Crystal  Symmetry  Case  expt.  Method  Remark  Result
WSiC₂  #160  (11-20)-oriented surface, 7.8 Å thin film  -  r²SCAN  -  calculated electronic band gap 0.0 eV
HfTa2C3  Immm  neutral Hf vacancy, 30-atom cell  -  LDA  -  average displacement of first-nearest-neighbor atoms away from the defect site 0.033 angstrom; maximum displacement of a host atom from its unrelaxed position 0.102 angstrom
ordered In₀.₅Ga₀.₅Se  -  2D sheet  -  GGA-PBE  -  a 3.945 angstrom; out-of-plane distance between the outermost atoms 5.127 angstrom
LiCo₃Fe₃SiGe₃  #160  -  -  WC  doubtful: it includes the strain energy of another functional's geometry  formation energy from the elements -0.3 eV per atom
CrMnTe2  P4/mmm  -  -  GGA-PBE  -  calculated electronic band gap 0.0 eV
AsI3  -  Cd substituting for As in a sheet, 1 in 8  -  LDA  doubtful  total spin magnetic moment of the cell 0.929 μB
ruthenium metal  #225  (111)-oriented surface, 11.0 Å thin film  bulk Ru (P63/mmc): band gap = 0 eV (a metal, no gap)  WC  -  calculated electronic band gap 0.0 eV
PTaC2  -  Mg substituting for P (4-fold site) in a sheet, 1 in 8  -  optB88-vdW  -  mean density of states in a window of roughly ±0.4 eV centred on EF 0.277 states/eV per atom